Simulation summary

CaNiF6 (No. 148) was studied in r2SCAN, where its V/N equals 12.7 Å³/atom. Ni (Fm-3m) (+1.5% uniaxial strain along [111], other dimensions held) was studied in LDA, where its DOS within ~0.2 eV of EF equals 1.785 states/eV per atom, its ⟨vF⟩ equals 2.683 10⁵ m/s, its spin polarization around the Fermi energy equals -79.34 % and its maximum local spin moment equals 0.609 μB. In experiments on unstrained Ni (Fm-3m), the ordered moment is 0.6 μB (for Ni, reduced to saturation at 0 K). NaReF6 (No. 225) was studied in SCAN+rVV10, where its V/N equals 17.3 Å³/atom. Within PBEsol, Co5PdCu2 (No. 160) is found to have a DOS within ~0.2 eV of EF of 0.901 states/eV per atom, a spin polarization around the Fermi energy of -63.34 % and a maximum local spin moment of 1.761 μB. Within HSE06+D3, C16H12N8Se2 (P-1) is found to have a lattice constant a of 5.593 Å, a lattice parameter b of 7.802 Å, a cell parameter along the c axis of 9.831 Å, a theoretical density of 1.909 g cm⁻³, a mean nearest-neighbour distance of 1.193 Å and a shortest bond length from H to its first coordination sphere of 1.026 Å. Within HSE06, Mg3CdSn2O6 (No. 99) is found to have a calculated band-gap energy of 0.94 eV. CoCu3Pt4 (No. 123) was studied in PBEsol, where its net magnetization equals 0.33 Bohr magnetons per atom. Within LDA, MnFe5CoNi (No. 71) is found to have a DOS within ~0.2 eV of EF of 1.283 states/eV per atom, a spin polarization around the Fermi energy of -1.97 % and a maximum local spin moment of 2.378 μB.